| Crystal | Space group | System | Functional | Remark | Result | observed |
|---|---|---|---|---|---|---|
| Pt2Si2S3O3 | Cm, no. 8 | - | rVV10 | doubtful: the cell and its end members may not have kept one structure | excess enthalpy over a mechanical mixture of C2/m PtSiS3 and C2/m PtSiO3 2.606 meV/atom | - |
| SnIrTe | P2_1/c, no. 14 | ε_biax = -3% in the (001) plane | HISS+SOC | - | computed band gap 0.70 eV | - |
| GeSi6C | R3m, no. 160 | uniaxially strained by +2.4% along [1-100], zero transverse strain | PBEsol | - | lowest optical-branch frequency at the BZ center (negative for an imaginary mode) 83.73 cm^-1 | - |
| ZnMg2O3 | I4/mmm, no. 139 | uniaxially strained by +2.4% along [110], zero transverse strain | evGW0@PBEsol | - | computed band gap 4.70 eV | - |
| cubic BAs | F-43m | +1% uniaxial strain along [001] | PET-OMAD-S+D3(BJ) (machine-learned potential) | - | average volume per atom 13.4 Å^3/atom | unstrained BAs (F-43m): volume 13.63 Å³/atom (diffraction) |
| Lu2C | P-3m1, no. 164 | - | r2SCAN+D3(BJ)-ATM | - | density of states within about 0.2 eV of the Fermi energy 0.609 states/eV per atom; mean Fermi velocity ⟨vF⟩ 2.453 10⁵ m/s; Drude plasma energy ħω_p averaged over directions 2.457 eV; in-plane Drude plasma frequency 2.713 eV; Drude plasma frequency for light polarized along c 1.840 eV; direction-averaged resistivity scaling figure of merit (ρ0λ) 24.75 10⁻¹⁶ Ω m² | - |
| A15 SnMo3 | - | - | rev-vdW-DF2 | - | average volume per atom 16.5 Å^3/atom | - |
| Mo3TiS6Te2 | P3m1, no. 156 | - | rVV10 | - | ΔEf -0.80 eV atom⁻¹ | - |
| cubic magnesium silicide | - | - | LC-ωPBE | - | computed minimum vertical band gap 6.921 eV | smallest direct gap 2.27 eV (antifluorite, E0 transition at k = 0, tentative assignment, electroreflectance) |
| InSc2YN4 | Pmmm, no. 47 | - | HSEsol | - | computed band gap 1.62 eV | - |
| IGZO | R3m, no. 160 | uniaxially strained by -0.75% along [1-100] | DD-r2SCANH+SOC | - | computed minimum vertical band gap 4.003 eV | unstrained InGaZnO4 (R-3m): band gap 3.27 eV (powder, optical gap) |
| Zn3Hg3SeTe5 | P3m1, no. 156 | P = 1.5 GPa | Stillinger-Weber (force field) | - | average volume per atom 29.0 Å^3/atom | - |
| AlV3C2 | P6_3/mmc, no. 194 | - | HSE06 | - | density of states within about 0.4 eV of the Fermi energy 0.349 states/eV per atom; G_VRH 169.4 GPa; E_VRH 405.4 GPa; elastic stiffness coefficient c11 449.4 GPa; elastic stiffness coefficient c12 94.06 GPa; elastic stiffness coefficient c13 129.2 GPa | - |
| GaAlZnSe3Te | P1, no. 1 | - | r2SCAN | - | me* 0.19 m₀ | - |
| LuYLi6As4 | C2/m, no. 12 | - | HSE06 | - | minimum distance from As to its nearest neighbors 2.508 Å; longest As bond length in the first coordination shell 2.986 Å | - |
| zinc bromide | P-3m1, no. 164 | - | DD-r2SCANH | - | computed band gap 5.68 eV | - |